Computed values

Compound  Space group  Case  Method  Calculated band gap [eV]  lab value
tetragonal AlGa2InP4  No. 82  -  GGA-PBEsol  1.5  -
orthorhombic BrCsF2  No. 58  under 4 GPa pressure  DD-r²SCANH  7.2  -
cubic F6PdSr  No. 225  -  GW (G0W0@r²SCAN)  6.6  -
orthorhombic AsBi2Sb5Ti4  No. 38  (010)-plane biaxial strain: -1.2%  HSE  0.0  -
2H-WSe2  P63/mmc  -  HSE  1.5  band gap = 1.32 eV (layered bulk crystal, scanning tunnelling spectroscopy)
NaInO2  R3m  -  HSE  3.4  NaInO2 (rhombohedral delafossite, R-3m): band gap = 3.9 eV (powder, diffuse reflectance spectroscopy)
monoclinic Be2P3SbSi2  No. 5  -  RS-DDH  1.3  -
trigonal AgCl3Mg  No. 162  (11-20)-plane biaxial strain: +2.4%  HSEsol  4.4  -